Simulation summary

When the (001) face of rutile VO2 (P4_2/mnm, tetragonal) (film 7.1 angstroms in thickness) is calculated with PBE, the electronic density of states near the Fermi level (within about 0.2 eV) is 0.452 states/eV per atom, the degree of spin polarisation around E_F is 95.24 % and the largest single-site spin moment (m_max) is 0.989 Bohr magnetons.
We ran revPBE on the (001) face of cubic Ti (Fm-3m, cubic) (film 18.3 angstroms in thickness) and found that its electronic density of states near the Fermi level (within about 0.2 eV) is 1.969 states/eV per atom.
When NiFe (P-6m2) is calculated with PBE, the electronic density of states near the Fermi level (within about 0.2 eV) is 0.880 states/eV per atom, the average electron speed at the Fermi level is 3.335 10⁵ m/s, the degree of spin polarisation around E_F is -57.99 % and the largest single-site spin moment (m_max) is 2.487 Bohr magnetons. In the lab, NiFe (alloy, Fm-3m) shows an ordered moment of 2.6 μB (for Fe, neutron diffuse scattering).
When monoclinic YNbSe4 (P2/m, monoclinic) is calculated with r2SCAN, the electronic density of states near the Fermi level (within about 0.2 eV) is 0.150 states/eV per atom.
We ran PBEsol on the (11-20) face of hexagonal LiGaGe (P6_3mc, hexagonal) (film 6.3 angstroms in thickness) (remark: doubtful) and found that its electronic density of states near the Fermi level (within about 0.2 eV) is 0.227 states/eV per atom.
When hexagonal HfZrN2 (P-6m2, hexagonal) is calculated with PBE, the electronic density of states near the Fermi level (within about 0.2 eV) is 0.270 states/eV per atom, the arithmetic mean of the Voigt and Reuss shear moduli is 151.7 GPa, the VRH-averaged elastic modulus E is 379.6 GPa, the elastic tensor component C11 is 494.6 GPa, the elastic tensor component C12 is 143.3 GPa and the elastic tensor component C13 is 120.0 GPa.
When the (010) surface of W2MoGe2Si4 (Imm2) (4.9 Å film) is calculated with r2SCAN, the electronic density of states near the Fermi level (within about 0.2 eV) is 0.427 states/eV per atom.
When the (001) face of monoclinic Ni3Te2 (P2_1/m, monoclinic) (film 15.2 angstroms in thickness) is calculated with WC, the electronic density of states near the Fermi level (within about 0.2 eV) is 0.889 states/eV per atom.
When the (001) face of monoclinic NiAl5 (P2/m, monoclinic) (film 6.6 angstroms in thickness) is calculated with PBEsol, the electronic density of states near the Fermi level (within about 0.2 eV) is 0.496 states/eV per atom.
When a slab model of the (001) surface of In (around 13 Å in thickness) is calculated with rSCAN (remark: doubtful), the electronic density of states near the Fermi level (within about 0.2 eV) is 0.304 states/eV per atom.
When the (11-20) face of rhombohedral Si2CGe (R3m, rhombohedral) (film 5.1 angstroms in thickness) is calculated with PBEsol, the electronic density of states near the Fermi level (within about 0.2 eV) is 0.301 states/eV per atom.
When the (10-10) surface of Ir2AlSi2 (P-3m1) (10.7 Å film) is calculated with PBEsol, the electronic density of states near the Fermi level (within about 0.2 eV) is 0.372 states/eV per atom.
We ran PBEsol on a 2D form of hexagonal VS2 (P6_3/mmc, hexagonal) (4L) and found that its electronic density of states near the Fermi level (within about 0.2 eV) is 0.686 states/eV per atom, its degree of spin polarisation around E_F is -17.77 % and its largest single-site spin moment (m_max) is 0.496 Bohr magnetons.
When the (100) face of tetragonal TaSiAs (P4/nmm, tetragonal) (film 8.7 angstroms in thickness) is calculated with LDA, the electronic density of states near the Fermi level (within about 0.2 eV) is 0.501 states/eV per atom.
When FeB-type TiSi (Pnma) is calculated with LDA (VWN), the electronic density of states near the Fermi level (within about 0.2 eV) is 0.304 states/eV per atom.
We ran RPBE+D3 on the (111) face of cubic LaB6 (Pm-3m, cubic) (film 7.2 angstroms in thickness) (remark: doubtful) and found that its electronic density of states near the Fermi level (within about 0.2 eV) is 0.103 states/eV per atom.
We ran PBE+D3(BJ) on a 2D form of monoclinic WMo3Se2Te6 (Pm, monoclinic) (layer number N = 1) and found that its electronic density of states near the Fermi level (within about 0.2 eV) is 0.260 states/eV per atom.
We ran LDA on the (0001) surface of hcp Y (P63/mmc) (8.4 Å film) and found that its electronic density of states near the Fermi level (within about 0.2 eV) is 2.059 states/eV per atom.
We ran PBE on a slab model of the (0001) surface of Zr (thickness of about 13 Å, with substitution of the outermost Zr by Sc) and found that its electronic density of states near the Fermi level (within about 0.2 eV) is 1.237 states/eV per atom.
We ran PBEsol on tetragonal CaPd2Ge2 (I4/mmm, tetragonal) and found that its electronic density of states near the Fermi level (within about 0.2 eV) is 0.512 states/eV per atom.
We ran rev-vdW-DF2 on a 2D form of monoclinic CrNbS2Se2 (P2/m, monoclinic) (layer number N = 1) and found that its electronic density of states near the Fermi level (within about 0.2 eV) is 0.451 states/eV per atom, its degree of spin polarisation around E_F is 17.93 % and its largest single-site spin moment (m_max) is 2.390 Bohr magnetons.
We ran PBEsol on monoclinic Zr3MoC4 (C2/m, monoclinic) and found that its electronic density of states near the Fermi level (within about 0.2 eV) is 0.347 states/eV per atom.
We ran LDA on the (110) face of L10 NiZn (film 5.7 angstroms in thickness) and found that its electronic density of states near the Fermi level (within about 0.2 eV) is 0.515 states/eV per atom.
When a slab model of the (101) surface of TiSb2 (around 11 Å in thickness) is calculated with LDA, the electronic density of states near the Fermi level (within about 0.2 eV) is 0.644 states/eV per atom.